Crystal & Space group & lab value & Functional & V/N [Å³ per atom] \\
\hline
Cu$_{4}$HfTe$_{4}$ & No. 215 & - & r²SCAN+rVV10 & 24.4 \\
trisodium vanadate & No. 62 & - & r2SCAN meta-GGA & 12.4 \\
vacancy-ordered double perovskite cesium hafnium bromide & No. 225 & - & r²SCAN+rVV10 & 34.6 \\
Rh$_{2}$VSn & No. 225 & volume 14.84 Å³/atom (diffraction) & r2SCAN meta-GGA & 15.4 \\
B2 ScZn & - & volume 18.80 Å³/atom (diffraction) & GGA-PBE & 18.8 \\
cubic triuranium silicide & - & volume 20.52 Å³/atom (diffraction) & GGA-PBE & 19.3 \\
YRhP & No. 189 & - & GGA-PBE & 17.2 \\
HoNi4As2 & P42/mnm & - & r2SCAN meta-GGA & 13.7 \\
ThCr2Si2-type SmIr$_{2}$Si$_{2}$ & - & - & GGA-PBEsol & 16.5 \\
pyrite platinum diphosphide & - & volume 15.40 Å³/atom (diffraction) & r2SCAN meta-GGA & 15.6 \\
BaSrPdBi & No. 216 & - & r²SCAN+rVV10 & 31.9 \\
thorium tungstate & No. 82 & - & rev-vdW-DF2 & 14.6 \\
Cd2GeO4 & Fddd & Cd2GeO4 (Pnma): volume 13.54 Å³/atom (diffraction) & r2SCAN meta-GGA & 13.3 \\
pyrochlore samarium dititanate & - & - & r2SCAN meta-GGA & 12.2 \\
Ba$_{2}$La$_{2}$Bi$_{3}$ & No. 199 & - & GGA-PBE & 38.4 \\
TlSe-type In$_{0.5}$Ga$_{0.5}$Se & - & - & r²SCAN+rVV10 & 25.3 \\